With DFT-r2SCAN, we obtain for WAlN₃ in Ama2, No. 40 (remark: doubtful: two programs disagree under PBEsol) a b-axis lattice constant of 15.19 Å. Calculations on Sb₂SO₆ in C2/c, No. 15 with DFT-r2SCAN (remark: doubtful: two programs disagree under PBEsol) yield a b-axis lattice constant of 4.717 Å and a c-axis length of 8.862 Å. Calculations on V₂O₅ (divanadium pentoxide) in P-1, No. 2 (uniaxially strained by -2% along [100]) with rVV10 yield a b-axis lattice constant of 6.643 Å, a mass density of 3.321 g/cm^3, a distance from O to its farthest first-shell neighbor of 2.027 Å and an average transverse strain of 0.295 %. When unstrained V2O5 (shcherbinaite, Pmmn) is measured, the density is 3.36 g/cm³ (synthetic). Calculations on SeS₂ (selenium disulphide) in C2, No. 5 with r²SCAN+D3(BJ) (remark: doubtful: two programs disagree under rev-vdW-DF2) yield a b-axis lattice constant of 4.335 Å. With DFT-r2SCAN, we obtain for LiO₈ in Cm, No. 8 (remark: doubtful: two programs disagree under PBEsol) a b-axis lattice constant of 5.962 Å, a ⟨dNN⟩ of 1.315 Å, a shortest O nearest-neighbour distance of 1.209 Å and a distance from O to its farthest first-shell neighbor of 1.236 Å. With DFT-HSE06, we obtain for TeO2 in Fdd2 (at 15 GPa) (remark: doubtful: two programs disagree under PBEsol) a b-axis lattice constant of 10.19 Å. Calculations on Pb4S2SeTe in Cm with DFT-PBEsol (remark: doubtful) yield a b-axis lattice constant of 4.681 Å. Calculations on GeTe (germanium(II) telluride) in Cmcm, No. 63 with r²SCAN+rVV10 (remark: doubtful: two programs disagree under rev-vdW-DF2) yield a b-axis lattice constant of 14.73 Å. With DFT-r2SCAN, we obtain for RePd2PtO6 in Cmmm (remark: doubtful: two programs disagree under PBEsol) a b-axis lattice constant of 10.34 Å and an average of the 4 shortest interatomic distances from the Re site of 1.986 Å. Calculations on ZnAu₅ in P2/m, No. 10 with DFT-r2SCAN yield a b-axis lattice constant of 4.186 Å, a c-axis length of 6.504 Å, a mass density of 17.12 g/cm^3, a ⟨dNN⟩ of 2.798 Å and a Zn–neighbour distance averaged over the 12 closest atoms of 2.859 Å. Calculations on PNO₂F₆ in Cmmm, No. 65 (P = 1.5 GPa) with HSE06+D3 (remark: doubtful: two programs disagree under rVV10) yield a b-axis lattice constant of 6.759 Å and a relative volume change of -6.759 %. With DFT-r2SCAN, we obtain for Sn₂Ba₃O₇ in Cmmm, No. 65 (biaxially strained by +2% in the (001) plane) (remark: doubtful: two programs disagree under PBEsol) a b-axis lattice constant of 22.68 Å. Calculations on Co₂LuLaSi₂ in Imma, No. 74 (uniaxially strained by -2.4% along [100]) with DFT-r2SCAN (remark: doubtful: two programs disagree under PBEsol) yield a b-axis lattice constant of 5.440 Å, a c-axis length of 15.24 Å, a shortest La nearest-neighbour distance of 2.971 Å and an average transverse strain of 0.744 %. Calculations on N (elemental nitrogen) in C222₁, No. 20 (P = 1 GPa) with HSE06+D3 yield a b-axis lattice constant of 5.942 Å, a mass density of 1.276 g/cm^3 and a ⟨dNN⟩ of 1.102 Å. In experiments on N2 (solid) at ambient pressure, the density is 1.026 g/cm³ (solid). Calculations on CuMoO4-III in P-1 (-3% biaxial strain in the (010) plane) with DFT-r2SCAN (remark: not the ground state) yield a b-axis lattice constant of 4.990 Å, a c-axis length of 5.699 Å, a mass density of 5.753 g/cm^3, a ⟨dNN⟩ of 1.821 Å, a shortest Mo nearest-neighbour distance of 1.753 Å and a distance from Mo to its farthest first-shell neighbor of 2.317 Å. Measurements on CuMoO4 (P-1) find a = 4.737, b = 4.872, c = 5.864 Å (crystal structure determination, on the paper's own axes). Calculations on CdN₆ in C2, No. 5 (P = 5 GPa) with DFT-r2SCAN (remark: doubtful: two programs disagree under PBEsol) yield a b-axis lattice constant of 5.016 Å, a shortest Cd nearest-neighbour distance of 2.189 Å, a distance from Cd to its farthest first-shell neighbor of 2.466 Å and a relative volume change of -17.48 %. Calculations on WOF₃ in Cmcm, No. 63 (biaxially strained by +0.8% in the (100) plane) with r²SCAN+rVV10 yield a b-axis lattice constant of 5.558 Å, a c-axis length of 5.542 Å, a mass density of 6.831 g/cm^3, a ⟨dNN⟩ of 1.899 Å, a shortest W nearest-neighbour distance of 1.852 Å and a distance from W to its farthest first-shell neighbor of 2.079 Å.